Calculated properties

| Crystal | Space group | Case | Functional | Remark | E_vac − E_VBM [eV] | experimental value |
|---|---|---|---|---|---|---|
| ordered Sb2S1.5Te1.5 | Cm, monoclinic | two-dimensional crystal, 2 ML | HSE06@PBE | doubtful | 4.6 | - |
| (110)-oriented chalcopyrite AlCuS2 surface | I-42d, tetragonal | 7.5 Å thick layer | DFT (PBEsol) | - | 5.6 | - |
| (001)-oriented ordered Na0.5Li0.5VO3 surface | C2/c, monoclinic | 10.7 Å thick layer | DFT (PBEsol) | - | 7.4 | - |
| (11-20)-oriented TiRbPBr2 surface | P-6m2, hexagonal | 4.2 Å thick layer | DFT (r2SCAN) | - | 3.6 | - |
| ordered Hf0.5Zr0.5Se2 | - | two-dimensional crystal | DFT (PBE) | - | 5.5 | - |
| (110)-oriented GaP surface | - | 7.7 Å thick layer | RPBE | - | 5.2 | ionisation energy = 6.01 eV ((110) face) |
| LiBiSeTe | Pmn21 | (100) surface, 6.7 Å film | DFT (LDA) | - | 5.1 | - |
| (11-20)-oriented delafossite CuYO2 surface | R-3m, rhombohedral | 7.0 Å thick layer | hybrid DFT (HSE06) | - | 4.8 | - |
| CaAl2Si2 | - | (11-20) film, about 8 Å thick | DFT (PBE) | - | 3.9 | - |
| (0001)-oriented quartz-type GeO2 surface | - | 5.7 Å thick layer | PBE0@PBE | - | 9.9 | - |
| NaH | Fm-3m | (110) surface, 8.5 Å film | DFT (PBE) | - | 4.0 | - |
| (001)-oriented scheelite-type ReAgO4 surface | - | 11.6 Å thick layer | PBE0@PBE | - | 8.9 | - |
| PtPdSe2S2 | Pc | sheet, 1 layer | DFT (PBEsol) | - | 5.3 | - |
| MoW2S4Se2 | - | two-dimensional crystal | HSE06@PBE | doubtful | 6.0 | - |
| (11-20)-oriented ZnBeSe2 surface | P3m1, trigonal | 3.9 Å thick layer | DFT (PBE) | - | 6.2 | - |
| (010)-oriented BiSb3SeTe5 surface | Cm, monoclinic | 8.5 Å thick layer | r2SCAN+D3(BJ) | - | 5.1 | - |
| GeSiO4 | Pmn21 | (100) surface, 4.2 Å film | revPBE+D3(BJ) | - | 7.1 | - |
| (11-20)-oriented ordered Hg0.5Cd0.5S0.5Te0.5 surface | R3m, rhombohedral | 4.4 Å thick layer | DFT (r2SCAN) | - | 5.7 | - |
| HfMoN2O2 | C2/m | (110) surface, 3.7 Å film | DFT (r2SCAN) | - | 6.1 | - |
| (11-20)-oriented Zn2CaAsSb surface | P3m1, trigonal | 8.5 Å thick layer | DFT (r2SCAN) | - | 4.3 | - |
| ordered Sc0.25In0.5Al0.25N | - | thin (010)-oriented layer, roughly 8 angstroms thick, using the ordered phase's crystallographic axes, outermost nitrogen atoms replaced by phosphorus | DFT (PBEsol) | - | 5.6 | - |
| PbSb2Te4 | R-3m, rhombohedral | two-dimensional crystal, number of layers: 1 | rev-vdW-DF2 | - | 5.3 | - |
| ordered InTe0.5Se0.5 | - | two-dimensional crystal | revPBE | doubtful | 5.4 | - |
| (110)-oriented chalcopyrite GaLiTe2 surface | I-42d, tetragonal | 9.1 Å thick layer | HSEsol | - | 6.2 | - |